Calculated properties

[PET-MAD-S 1.6 (machine-learned potential)] BaSr3Cd4Sb4Br4 (Pm): Debye temperature (elastic) = 166.2 K
[DFT-r2SCAN] SnTa3 (Pm-3n), substitutional Pb impurity at the Ta site (PbTa), 1 in 24: ΔE_sub = 1.69 eV
[r2SCAN+D3(BJ)-ATM] Ti3Mo5 (C2/m), (010) surface, 6.7 Å film: surface energy = 2.84 J/m^2
[PBE0] GaAl2N3 (P4/nmm), P substituting for N (next to 5 Al and 1 Ga), 1 in 24: computed largest gap near EF = 3.180 eV, computed energy gap between occupied and unoccupied states = 3.180 eV; vs lab value: GaAl2N3 (alloy, P63mc): band gap 4.87 eV (film, optical transmittance and reflectance)
[DFT-HSE06] BiLa2SbO8 (C2): mean atomic volume = 14.3 Å^3/atom
[HSEsol] Pt4Rh3Ru2 (C2/m), (100) surface, 16.4 Å film: work function = 5.11 eV
[DFT-r2SCAN] Cu2Y3Mg4 (C2/m), (001) surface, 7.6 Å film: work function = 3.24 eV
[DFT-PBEsol] MnZr5Sb2 (I4/mcm), (101) surface, 12.2 Å film: computed VBM–CBM gap = 0.00 eV
[PET-MAD-S 1.6 (machine-learned potential)] Cu2SiSe3 (Imm2) (remark: without LO-TO splitting): ω_max(Γ) = 430 cm^-1
[DFT-r2SCAN] ordered Fe3Ge0.5Si0.5 (P4/mmm), neutral Ge vacancy (VGe), 32-atom cell: electronic density of states near the Fermi level (within about 0.4 eV) = 0.499 states/eV per atom, spin polarisation of the electronic states near the Fermi level = -20.48 %, total magnetization of the cell = 57.91 Bohr magnetons, largest atomic spin magnetic moment = 2.568 Bohr magnetons
[DFT-PBEsol] AlAg6 (C2/m), (001) surface, 12.6 Å film: electronic density of states near the Fermi level (within about 0.2 eV) = 0.280 states/eV per atom
[SevenNet-l3i5 (machine-learned potential)] Sc3SiC (Pm-3m): ΔEf = -0.73 eV atom⁻¹
[DFT-r2SCAN] PbGeO4 (Pnc2): mass density = 8.330 g cm⁻³, average distance from each atom to its closest neighbor = 1.891 Å, b lattice parameter = 4.745 Å, c = 5.660 Å, mean interatomic distance between lead and its 6 nearest neighbouring atoms = 2.156 Å, mean interatomic distance between germanium and its 6 nearest neighbouring atoms = 1.952 Å
[r2SCAN+rVV10+SOC] Ta3Ti2VC6 (P-1), Nb substituting for Ta (site 2 of 2), 1 in 6: electronic density of states near the Fermi level (within about 0.4 eV) = 0.341 states/eV per atom
[HISS] In5NP3As (Cm), (010) surface, 8.1 Å film: ionization energy = 5.97 eV
[DFT-r2SCAN] Rh8Cr, (100) surface slab, about 8 Å thick ({110} on the underlying cubic axes), with Co for the outermost Rh: total magnetic moment per atom = 1.09 Bohr magnetons per atom
[DFT-r2SCAN] ordered In0.3Ga0.5Al0.2P0.6As0.4 (C2): ΔEf = -0.47 eV atom⁻¹
[DFT-PBEsol] columbite TiO2: mean atomic volume = 10.1 Å^3/atom; vs lab value: TiO2 (P42/mnm): volume 10.39 Å³/atom (diffraction)
[DFT-PBEsol] NbCrNi14 (P4/mmm), neutral Ni vacancy (site 2 of 5), 32-atom cell: electronic density of states near the Fermi level (within about 0.4 eV) = 1.390 states/eV per atom, spin polarisation of the electronic states near the Fermi level = -19.71 %, total magnetization of the cell = 6.892 Bohr magnetons, largest atomic spin magnetic moment = 0.668 Bohr magnetons
[MACE-MPA-0 (machine-learned potential)] double perovskite TaGaSr2O6 (Fm-3m), neutral O vacancy (VO), 40-atom cell, from the pure elements: defect formation energy = 5.59 eV
[vdW-DF2] Cu2CdGeS3Te (Cm), As substituting for S (site 1 of 2), 1 in 12 (remark: doubtful: it includes the strain energy of another functional's geometry): ΔE_sub = 1.30 eV
[DFT-PBEsol] YInSe3 (P21/m), (100) surface, 13.9 Å film: surface energy = 0.21 J/m^2
[DFT (LDA)] WC-type ZrSe (P-6m2), (11-20) surface, 21.2 Å film: electronic density of states near the Fermi level (within about 0.2 eV) = 0.501 states/eV per atom
[DFT-HSE06] Ga2Al3N5 (C2/m), C substituting for N (site 2 of 3), 1 in 20: computed largest gap near EF = 2.918 eV, computed energy gap between occupied and unoccupied states = 0.000 eV, total magnetization of the cell = 1 Bohr magnetons, largest atomic spin magnetic moment = 0.298 Bohr magnetons; vs lab value: Al0.6Ga0.4N (alloy, wurtzite, P63mc): band gap 4.72 eV (film, 295 K, optical transmission)
[AM05] WTa2N3 (P-6m2): electronic density of states near the Fermi level (within about 0.4 eV) = 0.330 states/eV per atom
[DFT-r2SCAN] ordered In2Si0.75Ge0.25O (C2): mean atomic volume = 21.4 Å^3/atom
[DFT-HSE06] ordered In0.625Ga0.125Al0.25As (Amm2): ΔEf = -0.42 eV atom⁻¹
[DFT-PBEsol] La2CN3Cl (Cmmm), neutral Cl vacancy (VCl), 28-atom cell, from the pure elements: defect formation energy = 4.33 eV
[BEEF-vdW] Mo3RbS3 (P6_3/m): computed energy gap between occupied and unoccupied states = 0.000 eV
[r2SCAN+D3(BJ)-ATM] KLaTi2O6 (Imm2), N substituting for O (site 2 of 3), 1 in 24: total magnetization of the cell = 1 Bohr magnetons, largest atomic spin magnetic moment = 0.690 Bohr magnetons
[DFT-PBEsol] Au3GeSb (P-1), (100) surface, 8.5 Å film: surface energy = 0.56 J/m^2
[TM] Cu2P (Fm-3m), (111) surface, 12.5 Å film: work function = 4.69 eV